We ran r2SCAN on Mg4Hg2In2Te [I4/mmm] and found that its volume per atom is 23.0 Å³ per atom. When bismuth triselenide [Cm] is calculated with r2SCAN+rVV10, the volume per atom is 30.6 Å³ per atom. In experiments on Bi2Se3 (R-3m), the volume is 28.38 Å³/atom (diffraction). We ran rev-vdW-DF2 on SnClF [P21/m] and found that its volume per atom is 23.5 Å³ per atom. Measurements on SnClF (Pnma) find a volume of 22.59 Å³/atom (diffraction). When Li3InTe2I2 [P4/mmm] is calculated with r2SCAN+rVV10, the volume per atom is 27.0 Å³ per atom.